Simulation summary

* CaCu4Zn4 in I4/m, (100) surface, 8.2 Å film: WC density of states within about 0.2 eV of the Fermi energy 0.342 states/eV per atom
* Sb4SeTe5 in Cm: HSE06+D3 a-axis length 7.304 Å, b 4.217 Å, c-axis lattice parameter 20.38 Å
* Cd4SSe3 in Pm, neutral Se vacancy (site 2 of 6), 32-atom cell: HSE12 calculated largest Eg near the Fermi energy 2.074 eV, calculated E_LUMO − E_HOMO 2.074 eV
* barium nickel gold arsenide Ba₂NiAuAs₂ in P-6m2, No. 187, V(As)⁰ (next to 3 Ni), 24 atoms per supercell: DFT (r2SCAN) density of states within about 0.4 eV of the Fermi energy 0.416 states/eV per atom, spin polarization near the Fermi level -22.45 %, total spin magnetic moment of the cell 0.661 μ_B, maximum site-projected spin moment 0.270 μ_B
* cubic BAs: DFT (PBEsol) V/N 13.6 Å³ per atom [measured: volume 13.63 Å³/atom (diffraction)]
* MgCd3AsSe2I in P1: DFT (PBEsol) formation enthalpy -0.56 eV atom⁻¹
* intermetallic Ir₃Rh₂ in I4/mmm, No. 139, Cu(Rh), 1 out of 10: DFT (PBEsol) density of states within about 0.4 eV of the Fermi energy 1.087 states/eV per atom
* ullmannite-type IrSbSe in P213, (001) surface, 6.2 Å film: DFT (PBEsol) E_vac − E_CBM 4.50 eV